We ran MACE-MPA-0 (machine-learned potential) on Si1 V7 (#139) and found that its K0 is 185 GPa.
When ordered Si₀.₅Sn₀.₅ (#82) (+1.6% biaxial strain in the (001) plane) is calculated with SevenNet-l3i5 (machine-learned potential), the V/N is 27.9 Å³ per atom.
We ran PBEsol on Al1 In3 P2 Sb2 (#38) (-1% uniaxial strain along [100]) and found that its V/N is 28.2 Å³ per atom.
We ran HSE06+D3(BJ) on C₉H₅N (#2) (+0.75% biaxial strain in the (001) plane) and found that its calculated band-gap energy is 3.81 eV.
Experiment gives unstrained Nb1 Se2 (trigonal prismatic polymorph) a band gap of 0 eV (a metal, no gap). When Nb1 Se2 (#194) (+3% uniaxial strain along [1-100], other dimensions held) is calculated with rev-vdW-DF2, the calculated band-gap energy is 0.00 eV.
In the lab, Ba1 O3 Zr1 (cubic perovskite, Pm-3m) shows a smallest direct gap of 4.89 eV (UV-visible transmittance). We ran HSE06 on Ba1 O3 Zr1 (#140) and found that its calculated min. direct gap is 4.812 eV and its median photon energy of the optical transitions is 9.909 eV.
We ran r2SCAN on Zn2CdO3 (Cmc21) and found that its crystallographic density Dx is 6.100 g cm⁻³, its mean distance to the closest neighbouring atom is 2.010 Å, its unit-cell parameter a is 10.14 Å, its cell length b is 5.851 Å, its length of lattice vector c is 5.342 Å and its average distance from the O site to its 4 nearest neighbors is 2.056 Å.
When K2 Mg1 S4 Sn1 (#111) is calculated with SevenNet-l3i5 (machine-learned potential), the modulus of rigidity (Hill average) is 6.68 GPa, the Hill-averaged Young's modulus is 18.42 GPa, the C11 is 27.13 GPa, the C12 is 24.05 GPa, the C13 is 19.12 GPa and the C33 is 56.84 GPa.
We ran PBEsol on CoNi3Cu4 (R3m) and found that its V/N is 10.8 Å³ per atom.
We ran HISS on La1 P1 Sb1 Y1 (#160) and found that its V/N is 28.5 Å³ per atom.
When CsTlZn2P2 (P-3m1) is calculated with MS-B86bl, the V/N is 26.4 Å³ per atom.
We ran LDA on InAl4N2P3 (I-4m2) (on the lattice of GaAl4N2P3) and found that its DOS near EF (about ±0.2 eV) is 0.098 states/eV per atom.
We ran r2SCAN+SOC on Ga5Sb2AsTe3 (Pmm2) (on the lattice of Ga5Sb2AsSe3) (remark: doubtful: the gap is so narrow that the bands may be crossed or inverted) and found that its calculated band-gap energy is 0.11 eV.
When Pd4 W1 (#87) is calculated with PBEsol, the lowest zone-center optical phonon frequency (negative if imaginary) is 128.7 cm-1.
We ran HSE06 on CsGeO6Cl (P312) (+0.8% uniaxial strain along [11-20]) and found that its V/N is 14.6 Å³ per atom.
When As4 Ga1 In5 P2 (#99) (at 1.5 GPa) is calculated with r2SCAN, the V/N is 21.3 Å³ per atom.
We ran r2SCAN+D3(BJ) on C12Cl8N4S2 (C2/m) and found that its crystallographic density Dx is 2.094 g cm⁻³, its mean distance to the closest neighbouring atom is 1.493 Å, its unit-cell parameter a is 9.965 Å, its cell length b is 6.614 Å, its length of lattice vector c is 13.19 Å and its lattice parameter β (conventional cell) is 91.48 degrees.
We ran LDA on Be5 Fe1 (#216) (spins ferromagnetic) and found that its magnetic moment per atom is 0.22 μB/atom.
We ran optB88-vdW on H6 Ni1 Pb1 (#166) (remark: without LO-TO splitting) and found that its top zone-centre optical mode is 1907 cm-1.
We ran TPSS on Al1 C2 Hg1 Nb4 (#187) and found that its DOS near EF (about ±0.2 eV) is 0.396 states/eV per atom.
When RbNaZn3O4 (Cm) is calculated with r2SCAN, the calculated band-gap energy is 1.77 eV.
We ran MACE-MPA-0 (machine-learned potential) on Hf3 N2 Te2 Zr1 (#156) and found that its lowest zone-center optical phonon frequency (negative if imaginary) is 61.04 cm-1.
When β-AgGaO₂ (-1% biaxial strain in the (100) plane) is calculated with r2SCAN, the median photon energy of the optical transitions is 6.781 eV, the strain-induced change in total energy is 0.628 meV atom⁻¹ and the direction-averaged in-plane stress σip (positive for tension) is -0.628 GPa.
We ran HSE06 on Ca2 N2 Sr1 (#164) and found that its electron effective mass m* is 0.26 m_0.